compound & space group & system & method & remark & cell volume per atom [A^3/atom] & experiment \\
\hline
Li$_3$PSe$_3$Te & Cm & +0.75% equibiaxial strain in (100) & BLYP & - & 27 & - \\
AsBaCaF & P4/nmm & - & DFT-LDA & - & 25 & - \\
CaCdO$_2$ & R$\bar{3}$m & - & SevenNet-l3i5 (machine-learned potential) & - & 14 & - \\
PtSiTi & F$\bar{4}$3m & - & PET-MAD-S 1.6 (machine-learned potential) & - & 17 & - \\
CCaCsFO$_3$ & P$\bar{6}$m2 & - & r2SCAN meta-GGA & - & 16 & CCaCsFO3 (P-62m): volume 16.19 Å³/atom (293 K, diffraction) \\
InO$_2$V & R$\bar{3}$m & - & rMS-RPBEl & doubtful: the cells may be in different spin or electronic states, so their differences needn't come from the stated change & 13 & - \\
AlCuGa$_4$Te$_8$ & P$\bar{4}$2m & - & r2SCAN+rVV10+SOC & - & 30 & - \\
Ga3Al2BN6 & P3m1 & - & HISS & - & 10 & - \\